Formula	Symmetry	System	Theory	Remark	V/N [Å³/atom]	experiment
AuGaO2	P6_3/mmc	-	PBEsol	-	12.0	-
Mg2Cr2O7	C2/m	ferromagnetic alignment	BLYP+U	-	12.5	-
Li2Ge2S3	C2/m	-	MS2	-	20.2	-
Ge2CdS2Te	P-3m1	-	r²SCAN	-	22.2	-
WCr4Mo2	R-3m	-	MACE-MPA-0 (machine-learned potential)	-	13.6	-
Ni6AlS2	I4mm	-	PBEsol	-	12.0	-
LaPt2GeSb	P4/nmm	-	PET-OMat-S (machine-learned potential)	-	21.4	-
S	Pnnm	+2.4% biaxial strain in the (010) plane	PET-OMAD-S+D3(BJ) (machine-learned potential)	-	23.4	unstrained S (Pnnm): volume = 26.05 Å³/atom (diffraction)
Mo2Ag2NiAl3	P4mm	-	HSE06	-	15.1	-
PtZn2Ag2	Cm	-	HSE06	-	15.7	-
PdAg2Sn4	C2/m	-	PET-OMat-S (machine-learned potential)	-	23.2	-
PtS2 (platinum(IV) sulfide)	R-3m	under 2 GPa pressure	r2SCAN+D3(BJ)	-	20.8	PtS2 (P-3m1) at ambient pressure: volume = 18.26 Å³/atom (diffraction)
In6P4AsSb	P3m1	(0001) biaxial strain, ε = -3%	r²SCAN	-	26.5	-
Nb4Au3	P6/mmm	-	PBEsol	-	17.4	-
Fr4CaP2	R-3m	-	r2SCAN+SOC	-	53.1	-
Ga2SbBi	P-4m2	-	LC-ωPBE	-	28.0	-
YTa7O19	P-6c2	+1.5% biaxial strain in the (0001) plane	PET-OMAD-S+D3(BJ) (machine-learned potential)	-	12.3	-
Mn4FeAl5	P4/mmm	-	PET-OMat-S (machine-learned potential)	doubtful: it relaxed to a cell whose proportions differ from the given one's by over 8%	13.0	-
SrRhCoSnSi	Imm2	-	SevenNet-0 (machine-learned potential)	-	20.0	-
ZrNiPdSi2	I-4m2	-	PBEsol	-	14.5	-
Cd3BeS2Te2	Pm	(001) biaxial strain, ε = -0.75%	HSE06	-	26.6	-
ZrTiS6	P-1	-	r2SCAN+D3(BJ)	-	19.6	-
Hg5S2Te3	I-4m2	-	SG4	-	30.8	-
LuMn6Se8	Fm-3m	+2% [111] uniaxial strain	PET-OMat-S (machine-learned potential)	not the ground state	29.9	-
moganite (silicon dioxide)	C2/c	-3% [100] uniaxial strain	r²SCAN	-	12.4	unstrained SiO2 (C2/c): volume = 12.67 Å³/atom (298 K, diffraction)
CsMg2Zn2As3	Pmmm	-	PBEsol	-	24.4	-
SrO2 (strontium peroxide)	Pa-3	-	TM	-	16.0	SrO2 (I4/mmm): volume = 13.76 Å³/atom (diffraction)
Ca2NiN2	C2/m	-	PBEsol	-	14.7	Ca2NiN2 (I4/mmm): volume = 15.56 Å³/atom (297 K, diffraction)
Lu2Cu2SrPbTe6	Amm2	-	MACE-MPA-0 (machine-learned potential)	-	29.2	-
SrPd2In	Pmmn	-	SevenNet-l3i5 (machine-learned potential)	-	24.0	-
CaCoF5	C2/m	(001) biaxial strain, ε = -1%	r²SCAN	-	14.3	-
Cu3Al	P6_3/mmc	(10-10) biaxial strain, ε = -0.75%	r²SCAN	-	12.0	-